Computed values

trigonal ordered Si₀.₅Ge₀.₅ (P3m1) by GFN1-xTB (tight binding) -> minimum optical phonon frequency ω_min at the Γ point (imaginary modes negative) 48.64 cm-1
rhombohedral In₇P₂As₂Sb₃ (R3m) by r²SCAN (remark: without LO-TO splitting) -> top zone-centre optical mode 307 cm-1
Rb2Mg2AsSb (P4mm) by PBEsol -> average volume per atom 30.6 A^3/atom
3R-NbS2 (R3m), +2.25% shear strain between [11-20] and [1-100] by LDA (VWN) -> electronic density of states near the Fermi level (within about 0.2 eV) 0.932 states/eV per atom, Fermi-surface average of v_F 2.302 10⁵ m/s
orthorhombic ordered CaMgSi₀.₅Ge₀.₅ (Pmc2₁), on the lattice of Sr2Mg2SiGe by r²SCAN (remark: without LO-TO splitting) -> top zone-centre optical mode 254 cm-1
B20 RhSi (P213) by PET-OMAD-S (machine-learned potential) -> bulk elastic modulus 228 GPa
monoclinic PtTeCl₂ (P2₁/m) by evGW@r²SCAN -> computed E_g (direct) 3.006 eV
tetragonal ZrTiGe (P4/nmm) by r²SCAN -> unit-cell parameter a 3.831 Å, cell length c 7.413 Å, density ρ 6.463 g/cm³, average distance from each atom to its closest neighbor 2.742 Å, average bond length from Ge to its 9 closest atoms 2.768 Å
RuAuZnSn (F-43m) by PBEsol -> average volume per atom 16.1 A^3/atom
tetragonal ordered Hf₀.₅Zr₁.₅Zn (P4mm) by BEEF-vdW -> E_form -0.17 eV per atom
cubic MgZrPd₂ (Fm-3m) by SevenNet-0 (machine-learned potential) -> minimum optical phonon frequency ω_min at the Γ point (imaginary modes negative) 58.77 cm-1
rhombohedral BaIrAs₂ (R-3m) by HSE06 -> computed bandgap energy 0.00 eV
MgZn3Hg2S5Se (Cm) by HSE06 -> computed bandgap energy 1.65 eV
tetragonal K₂BeGeTe₄ (I-4), +3% biaxial strain in the (001) plane by SOGGA11 -> computed E_g (direct) 1.637 eV
trigonal IrPt₅Ni₃ (P31m) by AM05 -> electronic density of states near the Fermi level (within about 0.2 eV) 1.723 states/eV per atom, spin polarization ratio near the Fermi energy -26.17 %, maximum local spin moment 0.611 Bohr magnetons
Cu2ZnGeSe2Te2 (Fmm2), on the lattice of Cu2CdGeSe2Te2 by HSE06 (remark: doubtful) -> computed E_g (direct) 0.298 eV
hexagonal NaAcSbH (P-6m2) by DSH+SOC -> computed bandgap energy 1.25 eV
hexagonal ordered CaCuP₀.₅As₀.₅ (P-6m2), +1.6% uniaxial strain along [1-100] by PBEsol (remark: without LO-TO splitting) -> top zone-centre optical mode 277 cm-1
tetragonal LaRhGa₃ (I4mm) by PET-OMAD-S (machine-learned potential) -> average volume per atom 19.2 A^3/atom
FeSi2 (P4/mmm), -2% uniaxial strain along [001] by r²SCAN -> average volume per atom 12.1 A^3/atom; vs experiment: unstrained FeSi2 (P4/mmm): volume = 12.88 Å³/atom (diffraction)
cubic Sr₃AsBr₃ (Pm-3m) by PBEsol (remark: without LO-TO splitting) -> top zone-centre optical mode 151 cm-1
tetragonal ordered PbS₀.₂Se₀.₆Te₀.₂ (I4mm), -1.5% uniaxial strain along [001] by PBEsol -> minimum optical phonon frequency ω_min at the Γ point (imaginary modes negative) -42.11 cm-1
tetragonal PdIn₂ (I4/mcm) by r²SCAN+rVV10 -> average volume per atom 20.3 A^3/atom
cubic NbRuNiAl (F-43m) by HISS -> computed bandgap energy 0.00 eV